Compound	Space group	Method	Result	measured
orthorhombic Sc₂FeGe₂	Pbam	r²SCAN	volume 17.4 Å³ per atom	-
tetragonal Ti₂MnCoIr₂Ga₂	P-4m2	r²SCAN	bulk modulus 182 GPa	-
monoclinic Mg₂RhGe₂	C2/m	r²SCAN	interband ε2 (3 eV) 16; interband ε2 (5 eV) 7.4	-
trigonal ZnS	P3m1	HSE	calculated band gap 3.40 eV	ZnS (β, F-43m): band gap = 3.66 eV
rhombohedral Na₂YPuO₆	R3	r²SCAN shifted to the HSE06 gap	refractive index at long wavelengths 2.12; electronic permittivity 4.51; refractive index at 589 nm 2.25; birefringence at long wavelengths 0.000; birefringence at 589 nm 0.001; Abbe number 11	-
RbFeRuAs2	I-4m2	HSE	calculated band gap 0.00 eV	-
SrCa2P2	P-3m1	r²SCAN+rVV10	bulk modulus 45 GPa	-
orthorhombic Ca₃Co₂Sn₇	Cmmm	r²SCAN	mean Bader charge (Ca) 1.37 e; mean Bader charge (Co) -0.58 e; mean Bader charge (Sn) -0.42 e	-
SrNiGaGe2	I-4m2	r²SCAN	volume 18.8 Å³ per atom	-
cubic ScRuRhSb	F-43m	r²SCAN	bulk modulus 180 GPa	-
orthorhombic CaYCuAu	Amm2	r²SCAN	permittivity at 633 nm (ε1) -9.6; permittivity at 633 nm (ε2) 10	-
La2Pd4ZnSb3	P-4m2	r²SCAN	permittivity at 633 nm (ε1) 1.5; permittivity at 633 nm (ε2) 14	-
tetragonal CaPu₂Se₄	I-42d	r²SCAN	mean Bader charge (Ca) 1.50 e; mean Bader charge (Pu) 1.71 e; mean Bader charge (Se) -1.23 e	-
MgHfPd6	P4/mmm	r²SCAN	states at the Fermi level per eV per atom of its element (Hf 5d) 0.49; states at the Fermi level per eV per atom of its element (Pd 4d) 0.59	-
tetragonal VCo₅Ga₄	P4/mmm	r²SCAN	largest spin moment within a sphere 1.32 μB	-
monoclinic NiPt	C2/m	r²SCAN	magnetisation 0.55 T; spin polarisation at Fermi level -69 %	Ni0.5Pt0.5 (alloy, Fm-3m): saturation moment per atom = 0.22 μB (average moment per atom)
trigonal NaMgFeF₆	P321	r²SCAN+U shifted to the HSE06 gap	refractive index at 589 nm (across c) 1.46; refractive index at 589 nm (along c) 1.44	-
LaGa3Ge	Cmcm	r²SCAN	colour CIELAB (L*) 84; colour CIELAB (a*) 1; colour CIELAB (b*) -1; colour CIELAB (C*) 1	-
LiHfF5	C2/c	r²SCAN	electron density of states mass 14 m_e; effective density of conduction states at 300 K 1.3e+21 per cm³; distance to the next conduction band 0.04 eV; hole mass 14 m_e; hole density of states mass 12 m_e; effective density of valence states at 300 K 1e+21 per cm³	-
monoclinic CoPdBr₄	C2/c	r²SCAN+U+rVV10	volume 26.0 Å³ per atom	-
monoclinic CaTaBO₅	C2/c	r²SCAN	electron mass (at 6° from c) 0.58 m_e; electron mass (along b) 2.9 m_e; electron mass (at 6° from the normal to the bc plane) 4.9 m_e	-
AgAlO2	Pna21	r²SCAN	gap slope with pressure 8.4 meV/GPa; calculated gap slope with log volume -1.00 eV; calculated least direct gap slope with log volume -1.19 eV; hydrostatic bulk modulus 119 GPa	-
hexagonal Sc₃Ni₂IrSn₃	P-62m	r²SCAN	mean interband ε2 from 800 to 2500 nm 14	-
orthorhombic C₂Cl₆	-	r²SCAN+rVV10	electrons per atom (filled shells, C 2p) 2.7; electrons per atom (filled shells, Cl 3p) 5.0; band centre from the valence band top (filled shells, Cl 3p) -2.02 eV	-
orthorhombic La₂PtAg₃	Pmm2	r²SCAN	unscreened plasma energy of free electrons 3.99 eV; least unscreened plasma energy over polarisations 3.52 eV; lowest plasmon 10.35 eV; plasmonic quality −ε1/ε2 at 633 nm 0.36; sunlight absorbed by an opaque piece 40 %; daylight through a 10 nm film 40 %	-
monoclinic Sc₆NiGa₃	P2₁/m	r²SCAN	electrons per atom (filled shells, Sc 3d) 1.9; band centre from the Fermi level (filled shells, Sc 3d) -1.53 eV; electrons per atom (filled shells, Ni 3d) 8.8; band centre from the Fermi level (filled shells, Ni 3d) -2.12 eV; electrons per atom (filled shells, Ga 4s) 1.3; band centre from the Fermi level (filled shells, Ga 4s) -6.49 eV	-
orthorhombic NaTlSiO₄	Pnma	r²SCAN	electrons per atom (filled shells, Tl 6s) 0.7; band centre from the valence band top (filled shells, Tl 6s) -5.54 eV; electrons per atom (filled shells, Tl 6p) 0.7; band centre from the valence band top (filled shells, Tl 6p) -3.21 eV; electrons per atom (filled shells, Si 3p) 0.9; band centre from the valence band top (filled shells, Si 3p) -3.53 eV	-
orthorhombic BaSr₄Ga₂	Cmmm	r²SCAN	nearest neighbours (Ga–Ga) 2.42 Å; nearest neighbours (Sr–Ga) 3.34 Å; nearest neighbours (Ba–Ga) 4.06 Å	-
Rb6CaCl8	R-3	r²SCAN+rVV10	mean Bader basin volume (Rb) 27.3 Å³; mean Bader basin volume (Ca) 13.1 Å³; mean Bader basin volume (Cl) 35.5 Å³	-
tetragonal Hf₄ZnGa₁₀Al	P4mm	r²SCAN	calculated band gap 0.00 eV	-
CaAu2Al3	C2/m	r²SCAN	absorption of a small sphere in water (400 to 700 nm) 19 μm²/μm³; absorption of a small sphere in water (700 to 1350 nm) 4.3 μm²/μm³	-
monoclinic Ag₃IO₆	C2/m	r²SCAN shifted to the HSE06 gap	calculated onset above band gap 0.06 eV; onset of direct absorption at 10 per μm 0.97 eV; direct absorption at 589 nm 44 per μm; efficiency of an ideal solar cell 0.5 μm thick by direct absorption 28.4 %	-